1. SrGeTeO6 (space group P312): r²SCAN density 5.25 g/cm³, energy above competing phases -62 meV/atom, cohesive energy 4.74 eV/atom
2. CaPr$_{2}$In$_{3}$ (space group P4/mmm): r²SCAN volume 29.1 Å³ per atom
3. Y2TeSe2 (space group Immm), temperature: 600, carriers: holes, doping: 19: AMSET, without screening, in r2SCAN with spin-orbit coupling mobility of holes at 600 K by AMSET 9 cm²/(V s), Seebeck coefficient with 10¹⁹ holes per cm³ at 600 K by AMSET 386 μV/K, peak power factor with holes at 600 K by AMSET 5.3 μW/(cm K²)
4. maslovite (BiPtTe), gap: HSE06: r2SCAN+rVV10, with independent particles thickness for an optical density of 3 at 193 nm 54 nm, film's refractive index n at 193 nm 1.33, film's extinction coefficient k at 193 nm 2.03
5. Fe6Si2B (space group P-62m), (21-30) surface: r²SCAN surface energy 2.40 J/m²
6. Co$_{3}$Ni (space group Pm-3m): r²SCAN shear modulus 87 GPa, Young's modulus 230 GPa
7. Zr$_{23}$S$_{32}$ (space group P1): r²SCAN width of the hyperbolic range of photon energy 0.00 eV, chroma C* 21, lightness L* 68, redness a* 5, yellowness b* 20, least plasma energy over polarisations 0.93 eV
8. chalcopyrite CuGaS2 (space group I-42d): r2SCAN+rVV10 lattice thermal conductivity along a at 300 K by the Boltzmann equation in r2SCAN 12.04 W/(m K), lattice thermal conductivity along b at 300 K by the Boltzmann equation in r2SCAN 12.04 W/(m K), lattice thermal conductivity along c at 300 K by the Boltzmann equation in r2SCAN 13.53 W/(m K), free path beyond which half of the heat is carried at 300 K by the Boltzmann equation in r2SCAN 230.8 nm, mean lattice thermal conductivity with one isotope of each element at 300 K by the Boltzmann equation in r2SCAN 12.63 W/(m K), share of the heat-carrying phonons' scattering that is by four-phonon collisions at 300 K by the Boltzmann equation in r2SCAN 14.3 %; vs measured: thermal conductivity = 9.3 W/(m K) (295 K)
9. Ba$_{3}$DyRuIrO$_{9}$ (space group P6$_{3}$mc): r²SCAN (remark: 4f moments left out) largest atomic moment 1.12 μB, magnetisation 0.00 T, lead of parallel spins over the best other order -17 meV per magnetic atom
10. BaLa2PtO5 (space group P4/mbm), temperature: 300: Boltzmann equation in PBEsol mean lattice thermal conductivity at 300 K by the Boltzmann equation in PBEsol 2.36 W/(m K), lattice thermal conductivity in its worst direction at 300 K by the Boltzmann equation in PBEsol 2.32 W/(m K), ratio of the best direction's lattice thermal conductivity to the worst's at 300 K by the Boltzmann equation in PBEsol 1.05, mean width of the phonons, as a share of their frequency, at 300 K by the Boltzmann equation in PBEsol 3.25 %, share of the lattice thermal conductivity that is tunnelling between modes at 300 K by the Boltzmann equation in PBEsol 18.42 %
11. K$_{2}$HgSiTe$_{4}$ (space group I-42m), temperature: 300, mass of: Si, mass: 73.0: Boltzmann equation in the hybrid HSE06, with Si's mass set to 73 mean lattice thermal conductivity at 300 K by the Boltzmann equation in HSE06, with one element's mass changed 0.55 W/(m K), lattice thermal conductivity in its best direction at 300 K by the Boltzmann equation in HSE06, with one element's mass changed 0.96 W/(m K), lattice thermal conductivity in its worst direction at 300 K by the Boltzmann equation in HSE06, with one element's mass changed 0.34 W/(m K), ratio of the best direction's lattice thermal conductivity to the worst's at 300 K by the Boltzmann equation in HSE06, with one element's mass changed 2.81, mean lattice thermal conductivity with one isotope of each element at 300 K by the Boltzmann equation in HSE06, with one element's mass changed 0.55 W/(m K), mean width of the phonons, as a share of their frequency, at 300 K by the Boltzmann equation in HSE06, with one element's mass changed 6.68 %
12. double perovskite Ba$_{2}$InNbO$_{6}$, (311) surface: r²SCAN surface energy 1.25 J/m²
13. Mo$_{3}$S$_{3}$Br (space group R-3): r²SCAN volume 19.9 Å³ per atom; vs measured: volume = 19.46 Å³/atom (diffraction)
14. Ca6SnO8 (space group Fm-3m): r2SCAN+rVV10 magnetic moment 0.00 μB per atom
15. PdSiS$_{3}$ (space group C2/m), (001) surface: r²SCAN ionization energy 6.31 eV
16. BeSiSb$_{2}$ (space group I-42d): HSE06 calculated band gap 0.92 eV
17. Cu$_{2}$SnSeS$_{2}$ (space group Cc): r2SCANh calculated least direct gap 0.52 eV, density 5.13 g/cm³, energy above competing phases -4 meV/atom
18. Ba$_{3}$In (space group Pnma): r²SCAN formation energy -0.32 eV per atom
19. Al$_{5}$Se$_{8}$ (space group F-43m), (311) surface: r²SCAN surface energy 0.22 J/m²
20. ferroelectric LiTaO$_{3}$ (space group R3c): r²SCAN lattice thermal conductivity along a at 300 K by the Boltzmann equation in r2SCAN 5.92 W/(m K), lattice thermal conductivity along b at 300 K by the Boltzmann equation in r2SCAN 5.92 W/(m K), lattice thermal conductivity along c at 300 K by the Boltzmann equation in r2SCAN 8.28 W/(m K), free path beyond which half of the heat is carried at 300 K by the Boltzmann equation in r2SCAN 20.2 nm, mean lattice thermal conductivity with one isotope of each element at 300 K by the Boltzmann equation in r2SCAN 6.72 W/(m K), share of the heat-carrying phonons' scattering that is by four-phonon collisions at 300 K by the Boltzmann equation in r2SCAN 7.0 %; vs measured: thermal conductivity = 4.4 W/(m K) (298 K), thermal conductivity = 4.2 W/(m K) (single crystal)
21. Ca$_{2}$AgCoN$_{2}$ (space group Pmmm): r²SCAN density 4.72 g/cm³, energy above competing phases 130 meV/atom, cohesive energy 4.11 eV/atom
22. Zr$_{5}$TiN$_{6}$ (space group C2/m), (10-1) surface: r²SCAN surface energy 1.54 J/m²
23. Ti$_{5}$Ru$_{3}$ (space group P4/mmm), (104) surface: r²SCAN surface energy 2.50 J/m²
24. Lu$_{2}$ZnS$_{4}$ (space group Pnma), (101) surface: r²SCAN ionization energy 5.74 eV
25. Si2Se (space group Ama2): r²SCAN magnetic moment 0.00 μB per atom
26. Zr$_{2}$CuSb$_{3}$ (space group P-4m2): r²SCAN shear modulus 48 GPa, Young's modulus 123 GPa
27. Cu$_{2}$Ga$_{2}$Te$_{3}$Se (space group C2): HSE06 calculated band gap 1.28 eV
28. CdAl$_{4}$Sb$_{4}$S (space group I-4): r2SCAN+rVV10 volume 27.8 Å³ per atom
29. Ga$_{4}$Sb$_{2}$S$_{9}$ (space group P-3c1): HSE06 volume 20.5 Å³ per atom
30. Ba$_{3}$In$_{2}$P$_{4}$ (space group C2/c), temperature: 600, carriers: electrons, doping: 19: phonons at Γ and the response to a field (r2SCAN+rVV10) static permittivity, as AMSET was given it 18.2, polar phonon's effective energy 26 meV
31. HfSi (space group Cmcm), (001) surface: r²SCAN surface energy 1.93 J/m²
32. calciotantite (CaTa$_{4}$O$_{11}$), (11-22) surface: r²SCAN surface energy 1.31 J/m²